{"formula": "α-AlPO₄", "xc": "HSE06", "computed Eg^dir [eV]": 7.74, "mass per unit volume [g cm⁻³]": 2.52, "energy above the convex hull of competing phases [meV atom⁻¹]": 8, "measured": "density = 2.56 g/cm³ (berlinite)"}
{"formula": "trigonal CaCu₂S₂", "sg": "P-3m1", "xc": "HSE06", "computed Eg^dir [eV]": 2.48}
{"formula": "Ag2Ga2TeS3", "sg": "C2", "xc": "HSE06", "computed Eg^dir [eV]": 1.91}
{"formula": "rhombohedral Sc₂O₃", "sg": "R-3c", "xc": "PBE0", "computed Eg^dir [eV]": 6.95, "mass per unit volume [g cm⁻³]": 3.94, "measured": "Sc2O3 (Ia-3): band gap = 5.9 eV (single crystal), density = 3.9 g/cm³"}
{"formula": "beta-K2SO4-type Ba₂SiO₄", "xc": "HSE06", "computed Eg^dir [eV]": 6.42}
{"formula": "monoclinic RuAs₄", "sg": "P2₁/c", "xc": "HSE06", "computed Eg^dir [eV]": 0.98}
{"formula": "tetragonal Sr₃Ga₂O₆", "sg": "I4/mmm", "xc": "HSE06", "computed Eg^dir [eV]": 3.55}
{"formula": "2H-CuScO2", "sg": "P63/mmc", "xc": "HSE06", "computed Eg^dir [eV]": 3.75, "measured": "CuScO2 (3-layer polytype, R-3m): optical gap = 3.88 eV (powder, UV-vis absorption spectra)"}